First-principles data

CsGaS₃ (P2₁/c)
functional: DFT (r2SCAN)
V/N: 29.9 Å³/atom

Zr₃Co₃Tl (Cmcm)
functional: DFT (r2SCAN)
V/N: 17.4 Å³/atom

Sr5Nb5O17 (Pnnm)
functional: hybrid DFT (HSE06)
V/N: 13.7 Å³/atom
observed: volume 13.62 Å³/atom (295 K, diffraction)

Zr₃Co₈Ga (R3m)
functional: DFT (r2SCAN)
V/N: 13.5 Å³/atom